Computed values

orthorhombic Al3As2Sb in Imm2, No. 44; HSE06; calculated minimum direct band gap 1.761 eV
O3I in P-1, sheet, 1 layer; PBE0@PBE; calculated minimum direct band gap 4.157 eV
monoclinic ordered Cd0.5Zn0.5O(010) surface in Cm, No. 8, 8.5 Å film; HSE06; calculated minimum direct band gap 2.146 eV
ZrO2 in Pnma, (010) surface, 8.0 Å film; r2SCAN; calculated minimum direct band gap 5.076 eV [experiment: bulk ZrO2 (monoclinic, P21/c): smallest direct gap 5.3 eV (electron energy loss spectroscopy)]
orthorhombic Ge2Si(100) surface in Pmn2_1, No. 31, 8.0 Å film, hydrogen-capped; HSE06; calculated minimum direct band gap 1.958 eV
orthorhombic silicon(IV) oxide in Pna2_1, No. 33; SCAN; calculated minimum direct band gap 6.141 eV [experiment: SiO2 (P42/mnm): optical gap 8.75 eV (single crystal, 290 K, optical absorption threshold)]
villiaumite (sodium fluoride), (001) surface plane, 11.3 Å film; HSE06@PBE; calculated minimum direct band gap 7.850 eV [experiment: bulk NaF (NaCl structure, Fm-3m): band gap 11.6 eV]
monoclinic ordered SnS1.5Se0.5 in Cm, No. 8; PBEsol+D3(BJ); calculated minimum direct band gap 1.113 eV
tetragonal ordered Si0.5Ge0.5C(100) surface in P-4m2, No. 115, 4.7 Å film, hydrogen-capped; HSE06@PBE; calculated minimum direct band gap 3.816 eV
antifluorite Li2Se in Fm-3m, (111) surface, 6.9 Å film; SCAN; calculated minimum direct band gap 3.755 eV
monoclinic gallium orthoniobate(001) surface in C2/m, No. 12, 12.6 Å film; PBEsol; calculated minimum direct band gap 3.595 eV
trigonal ordered GaTe0.5Se0.5 in P3m1, No. 156, two-dimensional crystal, 2 layers; PBE+D3+SOC; calculated minimum direct band gap 0.846 eV [experiment: GaTe0.5Se0.5 (alloy, monoclinic, C2/m): band gap 1.8 eV (nanostructure, photoluminescence)]
rhombohedral calcium nitride bromide(11-20) surface in R-3m, No. 166, 3.7 Å film; HSE06@PBE; calculated minimum direct band gap 1.956 eV
Ta2O5 in Pmmn, (100) surface, 3.8 Å film; HSE06@PBE; calculated minimum direct band gap 4.913 eV [experiment: bulk Ta2O5 (Amm2): band gap 4.0 eV (powder, diffuse reflectance)]
trigonal GaBP2(11-20) surface in P3m1, No. 156, 7.0 Å film; HSE06@PBE; calculated minimum direct band gap 1.891 eV
rock-salt scandium(III) nitride(001) surface, 4.5 Å film; revPBE; calculated minimum direct band gap 0.527 eV [experiment: bulk ScN (rock-salt, Fm-3m): smallest direct gap 2.1 eV]
monoclinic ordered InTe0.5Se0.5 in Cm, No. 8, two-dimensional crystal, 2 layers; r2SCAN+D3(BJ); calculated minimum direct band gap 1.372 eV
zinc-blende gallium monoarsenide(110) surface, 10.1 Å film; HSE06@PBE; calculated minimum direct band gap 1.745 eV [experiment: bulk GaAs (sphalerite, F-43m): band gap 1.42 eV (298 K)]
gamma-gallium monoselenide in R3m, No. 160, two-dimensional crystal, 1 layer; r2SCAN; calculated minimum direct band gap 2.576 eV [experiment: GaSe (R3m): band gap 3.0 eV (film, doped, 2 layers, 77 K, Scanning tunnelling spectroscopy)]
fluorite cadmium difluoride(111) surface in Fm-3m, No. 225, 19.0 Å film; PBEsol+D3(BJ); calculated minimum direct band gap 3.120 eV [experiment: bulk CdF2 (Fm-3m): smallest direct gap 8.7 eV]
CdI2-type anhydrous magnesium chloride, two-dimensional crystal, 2 layers; HSE06@PBE; calculated minimum direct band gap 7.332 eV [experiment: bulk MgCl2 (R-3m): band gap 9.2 eV]
monoclinic ordered Mg0.5Zn0.5Cl2 in P2/m, No. 10, two-dimensional crystal, 1 layer; GLLB-SC; calculated minimum direct band gap 7.298 eV
hexagonal tungsten(IV) sulfide in P6_3/mmc, No. 194, two-dimensional crystal, 5 layers; HSE06@PBE; calculated minimum direct band gap 2.374 eV [experiment: WS2 (P63/mmc): smallest direct gap 1.97 eV (roughly, as the A exciton's energy, at an unstated temperature, by spectroscopic ellipsometry, on exfoliated multilayer flakes)]
alpha-cristobalite GeO2 in P41212; PBE+D3(BJ); calculated minimum direct band gap 3.379 eV [experiment: GeO2 (rutile, P42/mnm): band gap 4.68 eV]
hexagonal ordered Hg0.5Zn0.5S(10-10) surface in P6_3mc, No. 186, 10.2 Å film; HSE06; calculated minimum direct band gap 1.657 eV
rhombohedral SnSb2Te4 in R-3m, No. 166, two-dimensional crystal, 1 layer; LDA; calculated minimum direct band gap 0.673 eV
hexagonal boron nitride in P-6m2, No. 187, two-dimensional crystal, 5 layers; HSE06@PBE; calculated minimum direct band gap 5.868 eV [experiment: BN (hexagonal (layered), P63/mmc): smallest direct gap 6.42 eV (film, 300 K, photocurrent excitation spectroscopy)]
wurtzite cadmium(II) telluride(11-20) surface, 9.3 Å film; revPBE+D3(BJ); calculated minimum direct band gap 1.742 eV [experiment: CdTe (P63mc): band gap 1.47 eV (film, UV-Vis absorption)]
2H-AuAlO2 in P63/mmc, (10-10) surface, 7.6 Å film; HSE06@PBE; calculated minimum direct band gap 2.656 eV
chalcopyrite copper aluminium ditelluride(110) surface, 4.2 Å film; WC; calculated minimum direct band gap 1.724 eV [experiment: bulk CuAlTe2 (I-42d): band gap 2.06 eV]
hexagonal lanthanum(III) oxide(0001) surface, 12.1 Å film; HSE06@PBE; calculated minimum direct band gap 5.829 eV [experiment: La2O3 (C-form, Ia-3): optical gap 5.6 eV (film, onset of strong absorption, UV absorption edge)]
trigonal CaCd2As2(11-20) surface in P-3m1, No. 164, 4.4 Å film; WC; calculated minimum direct band gap 1.312 eV